DFT results

| Formula | Symmetry | System | Theory | Remark | Computed smallest direct gap [eV] | measured |
|---|---|---|---|---|---|---|
| WSeTe | #186 | uniaxial [11-20] strain of +2% | TASK | - | 1.470 | - |
| InGa4N5 | #160 | biaxial ε_∥ = -1.5%, (0001) plane | DFT-LDA | - | 0.742 | In0.20Ga0.80N (alloy, P63mc): band gap = 2.4 eV (film, 298 K, n-type, corrected for Fermi energy using interpolated electron mass, resonant Raman scattering) |
| cubic diamond (C) | - | - | HSE06 hybrid DFT | - | 6.983 | smallest direct gap = 7.3 eV (diamond, Γ25'v to Γ15c) |
| CsLiClBr | #160 | - | r2SCAN meta-GGA | - | 4.804 | - |
| Al2Ga3As5 | #160 | - | DFT-LDA | - | 0.842 | Al0.40Ga0.60As (alloy, F-43m): band gap = 1.92 eV (film, 296 K, band-edge photoluminescence peak energy, composition by AES) |
| c-HfO2 | - | - | PBE0@PBE | - | 6.262 | HfO2 (monoclinic, P21/c): smallest direct gap = 5.61 eV (powder, 300 K, diffuse reflectance) |
| B2NP | #160 | - | r2SCAN meta-GGA | - | 1.543 | - |
| ScGe2SbS5 | - | two-dimensional crystal | HSE06 hybrid DFT | - | 1.182 | - |
| LaTiNS2 | I212121 | - | DFT (PBE) | doubtful: the gap is so narrow that the bands may be crossed or inverted | 0.574 | - |
| In2PSb | #156 | uniaxial [0001] strain of +1% | B3LYP | doubtful: the k-mesh, or the interpolation on it, may be too coarse | 0.531 | - |
| ZnSe | #129 | - | r2SCAN meta-GGA | - | 2.104 | ZnSe (F-43m): band gap = 2.7 eV (bulk) |
| PbSnNF | - | two-dimensional crystal, biaxial in-plane strain ε = +1.2% | DFT (PBE) | - | 0.862 | - |
| WO3 | #14 | - | DFT (PBEsol) | - | 1.580 | WO3 (monoclinic, P21/c): band gap = 2.8 eV |
| paraelectric LiNbO3 | - | - | PBE0@PBE | - | 5.327 | LiNbO3 (R3c): smallest direct gap = 4.3 eV (single crystal, 298 K, direct transition) |
| Pb3Ti2SnO9 | #6 | biaxial ε_∥ = +1%, (001) plane | DFT (PBEsol) | - | 2.167 | - |
| β-Y2Si2O7 | C2/m | +1.6% uniaxial strain along [001] | mBJ | - | 6.808 | - |
| MgHgZn2O4 | P3m1 | +2.25% shear strain between [0001] and [1-100] | r2SCAN0 | - | 1.833 | - |
| GeSiO4 | #164 | pressure: 2 GPa | HSE06@PBE | - | 5.420 | - |
| WS2 | #194 | biaxial ε_∥ = +2.4%, (0001) plane | MS2 | - | 1.604 | unstrained WS2 (P63/mmc): smallest direct gap = 1.98 eV (300 K, A exciton transition energy, exciton binding not added) |
| AgBiV4O12 | P-1 | - | DFT (PBE) | - | 1.517 | - |
| ScBN2 | R3m | - | r2SCAN+rVV10 | - | 2.974 | - |
| Cd4S3Se | #156 | - | DFT (PBEsol) | - | 0.684 | - |
| Ba2BiTaO6 | R-3 | +2.4% biaxial strain in the (10-10) plane | DFT (PBE) | doubtful: the cells may differ in a second way, such as a distortion that only some of them made, so their differences needn't come from the stated change | 2.370 | Ba2BiTaO6 (R-3): band gap = 3.2 eV (film, 40 nm, optical absorption) |
| AgI | #216 | - | GW (G0W0 from PBE) | - | 2.335 | band gap = 2.85 eV (γ) |